First-principles data

| Crystal | Symmetry | System | Method | Result | expt. |
|---|---|---|---|---|---|
| KNiF2Cl2 | P4/mmm | with the lattice vectors of KTiF2Cl2 | GGA-PBEsol | minimum optical phonon frequency ω_min at the Γ point (imaginary modes negative) 63.35 cm-1 | - |
| Sr4As2ClBr | P2/m | - | PET-MAD-S 1.6 (machine-learned potential) | ΔE_f -1.94 eV/atom | - |
| intermetallic WCo2Ga | P4/mmm | - | SG4 | volume 12.1 A^3/atom | - |
| Ag4Br3I | I-42m | - | r2SCAN+D3(BJ)-ATM | effective mass of electrons 0.23 m_0 | - |
| ferroelectric LiNbO3 | R3c | -1% biaxial strain in the (0001) plane | GGA-PBEsol | minimum optical phonon frequency ω_min at the Γ point (imaginary modes negative) 153.9 cm-1; directionally averaged lattice thermal conductivity κ_L at 300 K 4.834 W/m-K; κ_L perpendicular to c at 300 K 4.419 W/m-K; κ_L along the c axis at 300 K 5.665 W/m-K; direction-averaged lattice contribution to the thermal conductivity at 300 K with every element isotopically pure 4.844 W/m-K | unstrained LiNbO3 (R3c): thermal conductivity 4.6 W/(m K), thermal conductivity 4.5 W/(m K) (single crystal, in the basal plane, 300 K), thermal conductivity 4.4 W/(m K) (single crystal, along c, 300 K) |
| Zr2NbC (zirconium niobium carbide) | P-6m2 | - | HISS | density of electronic states g(E) within roughly 0.2 eV on either side of the Fermi level 0.716 states/eV per atom | - |
| L12 PtPd3 | - | -1% biaxial strain parallel to (001) | optB86b-vdW | density of electronic states g(E) within roughly 0.2 eV on either side of the Fermi level 1.906 states/eV per atom; strain energy 1.847 meV/atom; ⟨σ_∥⟩ (tension positive) -1.998 GPa | - |
| AlGa2AsO7 | Cm | with the lattice vectors of AlGa2PO7 | GGA-PBEsol | minimum optical phonon frequency ω_min at the Γ point (imaginary modes negative) -30.54 cm-1; average electronic part of the relative permittivity 3.557; zero-frequency electronic refractive index (directional average) 1.886 | - |
| MgB2GeN4 | I-42m | +1.2% uniaxial strain along [100] | evGW0@r2SCAN | computed smallest direct gap 4.628 eV | - |
| GaAl4P2As3 | R3m | - | LDA | effective mass of electrons 0.34 m_0 | - |
| Ga3AlSb4 (gallium aluminum antimonide) | P-43m | external pressure of 4 GPa | LMBJ | computed smallest direct gap 1.289 eV | - |
| AgAlS2 (silver aluminum sulfide) | P3m1 | - | PET-OMat-S+D3(BJ) (machine-learned potential) | volume 17.9 A^3/atom | volume 18.14 Å³/atom (diffraction) |
| Ru3Si (ruthenium silicide) | P4/mmm | - | GGA-PBEsol | phonon-limited basal-plane resistivity at 300 K 16.90 μΩ cm; phonon-limited resistivity along the c axis at 300 K 22.18 μΩ cm; electron-phonon coupling parameter 0.656; electronic mean free path ℓ at 300 K 5.835 nm | - |
| RaAu2F6 | Immm | - | GGA-PBEsol | minimum optical phonon frequency ω_min at the Γ point (imaginary modes negative) -29.30 cm-1 | - |
| Y3ScC2 | R-3m | - | MS-B86bl | volume 22.1 A^3/atom | - |
| RbMgCsF4 (rubidium magnesium cesium fluoride) | I4mm | - | r²SCAN | volume 17.4 A^3/atom | - |